{"formula": "wurtzite Al0.75Sc0.25N containing 4.17 at.% indium relative to total cations", "case": "0 GPa, Al34Sc12In2N48 quasirandom supercell, single configuration", "xc": "LDA", "remark": "not checked against measurements", "cell length a [angstrom]": 3.214, "cell length c [angstrom]": 4.991}
{"formula": "Mg2Ni3P", "sg": "R-3m", "xc": "r2SCAN", "cell length a [angstrom]": 4.9318, "cell length c [angstrom]": 10.7685, "experiment": "a = 4.971, c = 10.961 Å (X-ray diffraction)"}
{"formula": "hafnium-doped wurtzite Al0.75Sc0.25N (18.8% of the cation sites) with 6.25% compensating cation vacancies", "case": "0 GPa, Al24Sc12Hf9N48 quasirandom supercell, single configuration", "xc": "r2SCAN", "remark": "not checked against measurements", "cell length a [angstrom]": 3.426, "cell length c [angstrom]": 4.646}
{"formula": "layered hexagonal AlN co-doped with 8.33 cat% Ca and 8.33 cat% Hf, held flat", "case": "0 GPa, Al40Ca4Hf4N48 quasirandom supercell, single configuration", "xc": "PBEsol", "remark": "not checked against measurements", "cell length a [angstrom]": 3.390, "cell length c [angstrom]": 4.282}
{"formula": "wurtzite-type Al0.75Sc0.25N doped with beryllium on 2.08% of the cation sites and oxygen on 2.08% of the anion sites", "case": "0 GPa, Al35Sc12BeN47O quasirandom supercell, single configuration", "xc": "PBEsol", "remark": "not checked against measurements", "cell length a [angstrom]": 3.227, "cell length c [angstrom]": 4.975}
{"formula": "Ti-site-substituted BaTiO3 in the perovskite structure (7 Zr per 8 f.u.)", "case": "one SQS supercell relaxed to zero stress, P1 symmetry, pseudocubic a ≤ b ≤ c", "xc": "PBEsol", "remark": "not checked against measurements", "a-axis length [angstrom]": 4.154, "lattice constant b [angstrom]": 4.155, "unit-cell dimension c [angstrom]": 4.155, "cell volume per formula unit [Å³]": 71.71, "⟨B–X–B⟩ angle (B = octahedral cation, X = bridging anion) [°]": 172.9, "largest cell-angle deviation Δθ_max from 90° [°]": 0.1}
{"formula": "layered hexagonal AlN constrained to remain unbuckled with Sc/(total cations) = 50% and the dopants filling entire cation rows along the c direction", "case": "fully relaxed Al24Sc24N48 supercell", "xc": "LDA", "cell length a [angstrom]": 3.461, "cell length c [angstrom]": 4.322}
{"formula": "Cu1 Mg2", "sg": "Fddd", "case": "axes labelled in order of increasing length, a to c", "xc": "r2SCAN", "cell length a [angstrom]": 5.229, "lattice constant b [angstrom]": 8.949, "cell length c [angstrom]": 18.194, "experiment": "a = 5.29, c = 18.33 Å (on the paper's own axes)"}
{"formula": "Mg+Ti co-substituted rocksalt GaN (cation-site fractions: 25% Mg, 25% Ti)", "case": "0 GPa, Ga24Mg12Ti12N48 quasirandom supercell, single configuration", "xc": "r2SCAN", "remark": "not checked against measurements", "cell length a [angstrom]": 4.256}
{"formula": "C15 CuBe2", "xc": "PBEsol", "cell length a [angstrom]": 5.9393, "experiment": "a = 5.952 Å (cubic)"}
{"formula": "TiO2/GeO2 superlattice (rutile phase, (100) stacking)", "case": "stacking: 3/3 cation planes, applied stress: none, space group: P2/m, reference axes: ideal rutile cell", "xc": "LDA", "remark": "not checked against measurements", "a-axis length [angstrom]": 4.483, "lattice constant b [angstrom]": 4.463, "unit-cell dimension c [angstrom]": 2.888, "cell volume per formula unit [Å³]": 28.89, "largest cell-angle deviation Δθ_max from 90° [°]": 0.1}
{"formula": "Ba1 Si2 Zn2", "sg": "I4/mmm", "xc": "r2SCAN", "cell length a [angstrom]": 4.494, "cell length c [angstrom]": 10.117, "experiment": "a = 4.5, c = 10.2 Å"}
{"formula": "rutile-phase TiO2 containing 1 In in place of Ti and 1 F in place of O per 8 formula units", "case": "most stable of the configurations tested, unstressed, monoclinic Cm, axes as in ideal rutile with a ≤ b", "xc": "LDA", "remark": "not checked against measurements", "a-axis length [angstrom]": 4.600, "lattice constant b [angstrom]": 4.600, "unit-cell dimension c [angstrom]": 2.972, "cell volume per formula unit [Å³]": 31.43, "largest cell-angle deviation Δθ_max from 90° [°]": 1.2}
{"formula": "polar Pca2₁ Hf0.5Zr0.5O2 containing Sr on 3.12% of cation sites together with compensating O-site vacancies on 1.56% of O sites", "case": "(001) thin film under -2% biaxial strain, one quasirandom Zr16Hf15SrO63 supercell", "xc": "r2SCAN+rVV10", "remark": "not checked against measurements", "cell length a [angstrom]": 5.156, "b [angstrom]": 4.945, "cell length c [angstrom]": 5.156}
{"formula": "polar Pca2₁ ZrO2 containing Sr on 3.12% of cation sites together with compensating O-site vacancies on 1.56% of O sites", "case": "0 GPa, Zr31SrO63 quasirandom supercell, single configuration", "xc": "HSE06", "remark": "not checked against measurements", "cell length a [angstrom]": 5.279, "b [angstrom]": 5.064, "cell length c [angstrom]": 5.107}
{"formula": "La-substituted GaN in the layered hexagonal phase, kept flat, with La at 4.17% cation-site occupancy", "case": "0 GPa, Ga46La2N48 quasirandom supercell, single configuration", "xc": "r2SCAN+rVV10", "remark": "not checked against measurements", "cell length a [angstrom]": 3.339, "cell length c [angstrom]": 4.762}
{"formula": "polar orthorhombic (Pca21) Hf0.5Zr0.5O2 with Se on 3.12% of the anion sites", "case": "0 GPa, Hf16Zr16O62Se2 quasirandom supercell, single configuration", "xc": "r2SCAN", "remark": "not checked against measurements", "cell length a [angstrom]": 5.303, "b [angstrom]": 5.100, "cell length c [angstrom]": 5.104}
{"formula": "polar Pca2₁ Hf0.5Zr0.5O2 containing Ba on 6.25% of cation sites together with compensating O-site vacancies on 3.12% of O sites", "case": "(001) thin film under +2% biaxial strain, one quasirandom Hf15Zr15Ba2O62 supercell", "xc": "LDA", "remark": "not checked against measurements", "cell length a [angstrom]": 5.345, "b [angstrom]": 5.092, "cell length c [angstrom]": 5.005}
{"formula": "polar Pca2₁ Hf0.5Zr0.5O2 containing Sc on 18.8% of cation sites together with compensating O-site vacancies on 4.69% of O sites", "case": "0 GPa, Hf13Zr13Sc6O61 quasirandom supercell, single configuration", "xc": "HSE06", "remark": "not checked against measurements; the polar phase is strongly distorted; a more distorted form of the stress-free polar phase is lower", "cell length a [angstrom]": 5.185, "b [angstrom]": 5.058, "cell length c [angstrom]": 5.082}
{"formula": "polar orthorhombic (Pca21) HfO2 with Mg on 3.12% of the cation sites and compensating vacancies on 1.56% of the O sites", "case": "(001) film at 0% biaxial strain, one quasi-random Hf31MgO63 cell", "xc": "LDA", "remark": "not checked against measurements", "cell length a [angstrom]": 5.174, "b [angstrom]": 4.975, "cell length c [angstrom]": 5.008}
{"formula": "B2 TiOs", "xc": "RPBE", "cell length a [angstrom]": 3.111, "experiment": "a = 3.077 Å (B2)"}
{"formula": "Al2 Li1 Pt1", "sg": "Fm-3m", "xc": "RPBE", "cell length a [angstrom]": 6.130, "experiment": "a = 5.991 Å (diffraction)"}
{"formula": "layered hexagonal GaN co-doped with 25 cat% Ca and 12.5 cat% Ta, held flat", "case": "0 GPa, Ga30Ca12Ta6N48 quasirandom supercell, single configuration", "xc": "r2SCAN+rVV10", "remark": "not checked against measurements", "cell length a [angstrom]": 3.549, "cell length c [angstrom]": 4.586}
{"formula": "B-substituted Al0.75Sc0.25N in the layered hexagonal phase, kept flat, with B at 2.08% cation-site occupancy", "case": "0 GPa, Al35Sc12BN48 quasirandom supercell, single configuration", "xc": "PBEsol", "remark": "not checked against measurements", "cell length a [angstrom]": 3.379, "cell length c [angstrom]": 4.269}
{"formula": "Lu1 Pd2 Si2", "sg": "I4/mmm", "xc": "r2SCAN", "cell length a [angstrom]": 4.0733, "cell length c [angstrom]": 9.9464}
{"formula": "polar orthorhombic (Pca21) ZrO2 with Y on 12.5% of the cation sites and compensating vacancies on 3.12% of the O sites, with the dopants filling adjacent cation planes in turn, normal to the polar phase's a axis", "case": "stress-free, Zr28Y4O62 cell", "xc": "r2SCAN+rVV10", "remark": "the polar phase is strongly distorted", "cell length a [angstrom]": 5.258, "b [angstrom]": 5.114, "cell length c [angstrom]": 5.119}
{"formula": "HfO2 in space group Pca2₁ (No. 29)", "case": "(011) film, equibiaxial strain -3% (tensile positive)", "xc": "PBEsol", "remark": "not checked against measurements", "cell length a [angstrom]": 5.071, "b [angstrom]": 5.031, "cell length c [angstrom]": 5.032}
{"formula": "Cu2 Te2 Tl1", "sg": "I4/mmm", "xc": "r2SCAN", "cell length a [angstrom]": 4.013, "cell length c [angstrom]": 15.523, "experiment": "c = 15.21 Å (single crystal, single-crystal X-ray diffraction)"}
{"formula": "wurtzite GaN with Mg on 25% of the cation sites and Ge on 25% of the cation sites", "case": "stress-free, one quasi-random Ga24Mg12Ge12N48 cell", "xc": "HSE06", "remark": "not checked against measurements", "cell length a [angstrom]": 3.214, "cell length c [angstrom]": 5.181}
{"formula": "Sc3TlB", "sg": "Pm-3m", "xc": "r2SCAN", "cell length a [angstrom]": 4.675, "experiment": "a = 4.52 Å (antiperovskite)"}
{"formula": "wurtzite-type Al0.75Sc0.25N doped with silicon on 2.08% of the cation sites and carbon on 2.08% of the anion sites", "case": "0 GPa, Al35Sc12SiCN47 quasirandom supercell, single configuration", "xc": "r2SCAN", "remark": "not checked against measurements", "cell length a [angstrom]": 3.224, "cell length c [angstrom]": 5.008}
{"formula": "layered hexagonal AlN co-doped with 25 cat% Ca and 25 cat% Si, held flat", "case": "0 GPa, Al24Ca12Si12N48 quasirandom supercell, single configuration", "xc": "r2SCAN+rVV10", "remark": "not checked against measurements", "cell length a [angstrom]": 3.409, "cell length c [angstrom]": 4.451}